Simulation summary

## In₂Ga₃As₃Bi₂ [R3m, No. 160]
PBE+D3(BJ) results
ΔEf: -0.02 eV per atom

## Cd₂MnTe₃ [Cm, No. 8], uniaxial [010] strain of +3%, laterally clamped
DFT-PBEsol results
⟨dNN⟩: 2.752 Å
shortest Cd–neighbor distance in the first coordination shell: 2.804 Å
distance from Cd to its farthest first-shell neighbor: 2.829 Å

## WS₂ [P6₃/mmc, No. 194], under biaxial strain of +2% in the (0001) plane, other dimensions fixed
GFN1-xTB (tight binding) results
calculated energy band gap: 1.43 eV
expt.: WS2 (layered van der Waals crystal, P63/mmc): band gap = 1.4 eV (300 K, ionic liquid-gated ambipolar transistor transfer curves)

## Mo₄IrPt₂Ag [Pmm2, No. 25], (001)-plane biaxial strain: +0.75%
DFT-PBE results
mean atomic volume: 15.6 Å3/atom

## Sn₃Si [P4̄m2, No. 115]
DFT (LDA) results
bulk modulus: 54 GPa

## ilmenite-type MgSiO₃, (0001)-plane biaxial strain: -3%
DFT-PBEsol results
remark: doubtful
direction-averaged hole mass mh (harmonic mean): 2.726 m0

## HfTi₅N₆ [P2/m, No. 10], (001)-plane biaxial strain: -3.6%
GFN1-xTB (tight binding) results
ΔE vs. the undeformed cell: 32.08 meV per atom
avg. in-plane stress (+ = tension): -16.89 GPa

## TiNiSi [P6̄2m, No. 189]
DFT-PBEsol results
electronic density of states near the Fermi level (within about 0.2 eV): 0.631 states/eV per atom